orthorhombic NiPtFe2 (Pmmm)
functional: PBEsol
cell length a: 2.609 angstrom
cell length b: 3.618 angstrom
unit-cell edge length c: 5.148 angstrom
density: 12.49 g/cm³
average nearest-neighbor distance ⟨d_NN⟩: 2.480 angstrom
d_min(Pt–first shell): 2.574 angstrom

orthorhombic Co5Re3 (Pmm2), -1.2% biaxial strain in the (010) plane
functional: PBEsol
cell length a: 2.578 angstrom
cell length b: 4.167 angstrom
unit-cell edge length c: 8.804 angstrom
density: 14.98 g/cm³
average nearest-neighbor distance ⟨d_NN⟩: 2.465 angstrom
d_min(Re–first shell): 2.489 angstrom

trigonal Sn3Si3C4Ge2 (P3m1), +0.5% uniaxial strain along [1-100]
functional: rev-vdW-DF2
cell length a: 3.364 angstrom
unit-cell edge length c: 20.72 angstrom
density: 5.200 g/cm³
average nearest-neighbor distance ⟨d_NN⟩: 2.086 angstrom
d_min(C–first shell): 1.794 angstrom
largest C–ligand distance in the first coordination shell: 2.100 angstrom

HfTiSi2 (P21/m), -1.2% biaxial strain in the (001) plane
functional: r²SCAN
cell length a: 5.058 angstrom
cell length b: 3.653 angstrom
unit-cell edge length c: 6.789 angstrom
density: 7.481 g/cm³
average nearest-neighbor distance ⟨d_NN⟩: 2.504 angstrom
d_min(Hf–first shell): 2.620 angstrom

monoclinic InAl7N4P4 (Cm)
functional: PBE
cell length a: 11.57 angstrom
cell length b: 7.025 angstrom
unit-cell edge length c: 8.363 angstrom
density: 3.213 g/cm³
average nearest-neighbor distance ⟨d_NN⟩: 2.054 angstrom
conventional-cell β: 132.7 °

trigonal Mg4SeTe3 (P3m1), +0.75% biaxial strain in the (0001) plane
functional: PBE
cell length a: 4.555 angstrom
unit-cell edge length c: 14.58 angstrom
density: 3.542 g/cm³
average nearest-neighbor distance ⟨d_NN⟩: 2.735 angstrom
d_min(Se–first shell): 2.590 angstrom
largest Se–ligand distance in the first coordination shell: 2.706 angstrom

cubic NiTl3F6 (Fm-3m)
functional: PBE+U
cell length a: 8.845 angstrom

rhombohedral Sn2Ag3Ni3 (R3m)
functional: PBE
cell length a: 4.470 angstrom
unit-cell edge length c: 22.43 angstrom
density: 9.462 g/cm³
average nearest-neighbor distance ⟨d_NN⟩: 2.681 angstrom

alpha-titanium (P63/mmc), at 12 GPa
functional: PBEsol
cell length a: 2.811 angstrom
unit-cell edge length c: 4.455 angstrom
density: 5.213 g/cm³
average nearest-neighbor distance ⟨d_NN⟩: 2.756 angstrom
d_min(Ti–first shell): 2.756 angstrom
largest Ti–ligand distance in the first coordination shell: 2.811 angstrom
experimental value: Ti (P63/mmc) at ambient pressure: a = 2.951, c = 4.683 Å (polycrystal, X-ray diffraction); Ti (α, hexagonal close-packed, P63/mmc) at ambient pressure: density 4.51 g/cm³ (298 K)

C15 V2Zr
functional: r²SCAN
cell length a: 7.337 angstrom
density: 6.496 g/cm³
average nearest-neighbor distance ⟨d_NN⟩: 2.743 angstrom
d_min(Zr–first shell): 3.042 angstrom
largest Zr–ligand distance in the first coordination shell: 3.177 angstrom
experimental value: a = 7.439 Å (C15), density 6.4 g/cm³

orthorhombic Ni7Co2Fe3 (Pmmm), -2% biaxial strain in the (001) plane
functional: PBE
cell length a: 3.441 angstrom
cell length b: 3.523 angstrom
unit-cell edge length c: 10.77 angstrom
density: 8.859 g/cm³
average nearest-neighbor distance ⟨d_NN⟩: 2.462 angstrom
d_min(Fe–first shell): 2.462 angstrom

orthorhombic Sr6SiGeO2 (Imm2)
functional: PBEsol
cell length a: 7.059 angstrom
cell length b: 10.00 angstrom
unit-cell edge length c: 7.099 angstrom
density: 4.363 g/cm³
average nearest-neighbor distance ⟨d_NN⟩: 2.650 angstrom

hexagonal AgLaO2 (P63/mmc), at 5 GPa
functional: PBE
cell length a: 3.764 angstrom
unit-cell edge length c: 12.22 angstrom
density: 6.174 g/cm³
average nearest-neighbor distance ⟨d_NN⟩: 2.119 angstrom
d_min(La–first shell): 2.406 angstrom
largest La–ligand distance in the first coordination shell: 2.406 angstrom

gamma-CuTi (P4/nmm), at 8 GPa
functional: PBE
cell length a: 3.064 angstrom
unit-cell edge length c: 5.829 angstrom
density: 6.760 g/cm³
average nearest-neighbor distance ⟨d_NN⟩: 2.559 angstrom
d_min(Cu–first shell): 2.521 angstrom
largest Cu–ligand distance in the first coordination shell: 3.109 angstrom
experimental value: CuTi (B11, P4/nmm) at ambient pressure: a = 3.12, c = 5.92 Å; CuTi (amorphous) at ambient pressure: density 6.25 g/cm³

spinel iron chromium sulfide (Fd-3m), at 5 GPa
functional: PBE
cell length a: 9.724 angstrom
density: 4.162 g/cm³
average nearest-neighbor distance ⟨d_NN⟩: 2.264 angstrom
d_min(S–first shell): 2.224 angstrom
largest S–ligand distance in the first coordination shell: 2.364 angstrom
change in cell volume: -5.322 %
experimental value: FeCr2S4 (daubreeite, spinel type, Fd-3m) at ambient pressure: a = 9.966 Å (298 K, X-ray diffraction); FeCr2S4 (daubréelite, Fd-3m) at ambient pressure: density 3.866 g/cm³ (X-ray density)

monoclinic Ga2NP (Cm), +1% uniaxial strain along [100]
functional: PBEsol
cell length a: 18.37 angstrom
cell length b: 3.490 angstrom
unit-cell edge length c: 5.759 angstrom
density: 4.976 g/cm³
average nearest-neighbor distance ⟨d_NN⟩: 2.061 angstrom
d_min(P–first shell): 2.276 angstrom

Mn2AlSb (P21), -0.8% biaxial strain in the (100) plane
functional: PBE
cell length a: 4.970 angstrom
cell length b: 4.952 angstrom
unit-cell edge length c: 4.904 angstrom
density: 7.116 g/cm³
average nearest-neighbor distance ⟨d_NN⟩: 2.529 angstrom
d_min(Mn–first shell): 2.510 angstrom

cubic Sn2PbBaO6 (Fm-3m)
functional: PBE
cell length a: 8.314 angstrom
density: 7.835 g/cm³
average nearest-neighbor distance ⟨d_NN⟩: 2.251 angstrom

Li2TiMoO6 (P4/mmm), at 20 GPa
functional: PBE
cell length a: 3.739 angstrom
unit-cell edge length c: 7.486 angstrom
density: 4.025 g/cm³
average nearest-neighbor distance ⟨d_NN⟩: 1.938 angstrom
d_min(Li–first shell): 2.257 angstrom
largest Li–ligand distance in the first coordination shell: 2.257 angstrom

monoclinic LaLuO3 (lanthanum lutetium oxide) (P21/m), +1% biaxial strain in the (001) plane
functional: PBEsol
cell length a: 5.807 angstrom
cell length b: 3.747 angstrom
unit-cell edge length c: 6.479 angstrom
density: 8.527 g/cm³
average nearest-neighbor distance ⟨d_NN⟩: 2.217 angstrom
d_min(O–first shell): 2.159 angstrom

Na2Te (P63/mmc)
functional: PBE
cell length a: 5.231 angstrom
unit-cell edge length c: 7.174 angstrom
density: 3.392 g/cm³
average nearest-neighbor distance ⟨d_NN⟩: 3.184 angstrom
minimum nearest-neighbour distance for Na: 3.020 angstrom
experimental value: Na2Te (fluorite, Fm-3m): density 2.93 g/cm³ (X-ray)

orthorhombic SiGe (Imm2), -0.75% biaxial strain in the (100) plane
functional: PBEsol
cell length a: 3.954 angstrom
cell length b: 11.69 angstrom
unit-cell edge length c: 5.507 angstrom
density: 3.944 g/cm³
average nearest-neighbor distance ⟨d_NN⟩: 2.367 angstrom
d_min(Ge–first shell): 2.393 angstrom

tetragonal HfVCN (P4/mmm), +1% biaxial strain in the (001) plane
functional: PBE
cell length a: 3.188 angstrom
unit-cell edge length c: 4.304 angstrom
density: 9.695 g/cm³
average nearest-neighbor distance ⟨d_NN⟩: 2.152 angstrom
d_min(C–first shell): 2.152 angstrom
largest C–ligand distance in the first coordination shell: 2.254 angstrom

rhombohedral TiScC2 (R-3m), +2% uniaxial strain along [0001]
functional: PBEsol
cell length a: 3.118 angstrom
unit-cell edge length c: 15.88 angstrom
density: 4.353 g/cm³
average nearest-neighbor distance ⟨d_NN⟩: 2.205 angstrom
d_min(Ti–first shell): 2.173 angstrom
largest Ti–ligand distance in the first coordination shell: 2.173 angstrom